Calculations on Ni3TeSe (R3) with r²SCAN+rVV10 yield a volume of 15.9 Å³/atom.
Calculations on Hf2ZrN2 (R-3m) with r²SCAN+rVV10 yield a volume of 14.0 Å³/atom.
Calculations on AsTeSe2 (P1) with vdW-DF-cx yield a volume of 28.3 Å³/atom.
Calculations on Mn3CoRu9 (P1) with r2SCAN yield a volume of 13.4 Å³/atom.
Calculations on orthorhombic V5SiC2 (Cmcm) with r2SCAN yield a volume of 11.2 Å³/atom.
Calculations on tetragonal TaPd (P4/nmm) with r2SCAN yield a volume of 16.4 Å³/atom.
Calculations on tetragonal Cu3AsO4 (I-42m) with r2SCAN yield a volume of 12.0 Å³/atom.
Calculations on orthorhombic ordered Cd0.5Zn0.5Sb (P212121) with r²SCAN+rVV10 yield a volume of 26.4 Å³/atom.
Calculations on tetragonal Zr2In3 (P4/m) with r²SCAN+rVV10 yield a volume of 21.9 Å³/atom.
Calculations on ZnRuO4 (P2/c) with r²SCAN+U yield a volume of 10.6 Å³/atom.
With r2SCAN, we obtain for monoclinic TlLa7Nb24O72 (Cm) a volume of 14.0 Å³/atom.
With r2SCAN, we obtain for trigonal ZnTi6N4 (P-3m1) a volume of 11.5 Å³/atom.
Calculations on La2Te4O11 (C2/c) with r2SCAN yield a volume of 16.1 Å³/atom. As measured, La2Te4O11 (C2/c) has a volume of 15.78 Å³/atom (diffraction).
Calculations on Sr2ZnP2 (Cmc21) (no spin) with HSEsol yield a volume of 24.6 Å³/atom.
With r2SCAN, we obtain for rhombohedral Ba7Ti2Nb4O21 (R-3m) a volume of 14.0 Å³/atom.
With r2SCAN, we obtain for rhombohedral Zr5Sn2C3 (R-3m) a volume of 17.1 Å³/atom.